First-principles data

formula, space group, system, functional, remark, result, experiment
LiBGeO4, "I-4, No. 82", ε_biax = +1.6% in the (001) plane, r²SCAN+rVV10, doubtful, reciprocal of the direction-averaged inverse hole effective mass 4.247 m0, -
calcium cyanamide (CaCN2), "R-3m, No. 166", under 6 GPa pressure, PET-OMat-S (machine-learned potential), -, average volume per atom 13.8 Å³/atom, CaCN2 (R-3m) at ambient pressure: volume = 14.54 Å³/atom (diffraction)